| Crystal | Space group | System | Functional | Theoretical energy gap [eV] | measured |
|---|---|---|---|---|---|
| Pd4Ag2ZnHg | P4/mmm | 1:1 superlattice | SOGGA11 | 0.00 | - |
| SrCdBiH | P4/nmm | - | mTASK | 1.11 | - |
| Pd2NiPtSi2 | P21/m | 2:2 superlattice | hybrid DFT (HSE06) | 0.00 | - |
| Mo2IrCo | I4/mmm | - | hybrid DFT (HSE06) | 0.00 | - |
| SnBiTe3 | P21/m | - | r²SCAN+rVV10 | 0.00 | - |
| anti-NiAs-type NbN | - | - | DFT-PBEsol | 0.00 | NbN (δ, cubic, Fm-3m): band gap 0 eV (a metal, no gap) |
| Sr2CaMgPb2 | Pmc21 | 1:1 superlattice | hybrid DFT (HSE06) | 0.27 | - |
| TiSnS4 | P2221 | 2:2 superlattice | DFT-PBEsol | 1.35 | - |
| SiSe2 | I-42d | - | hybrid DFT (HSE06) | 3.49 | SiSe2 (phase not stated): band gap 2.4 eV |
| W2B | I4/mcm | - | r²SCAN+SOC | 0.00 | band gap 0 eV (a metal, no gap) |
| Li3AgH4Se2S2 | P1 | 1 + 1 superlattice | hybrid DFT (HSE06) | 3.61 | - |
| MgYCuAsP | P3m1 | 1:1 superlattice | MS-B86bl | 0.38 | - |
| Hf2IrPdSi2 | Pmc21 | 1:1 superlattice | hybrid DFT (HSE06) | 0.00 | - |
| PdAl | Pnma | - | hybrid DFT (HSE06) | 0.00 | - |
| Au3InBiSb | Cmmm | 1:1 superlattice | PBEsol+D3(BJ) | 0.00 | - |
| CoNiGa2 | P4/mmm | 3:3 superlattice | mBEEF | 0.00 | - |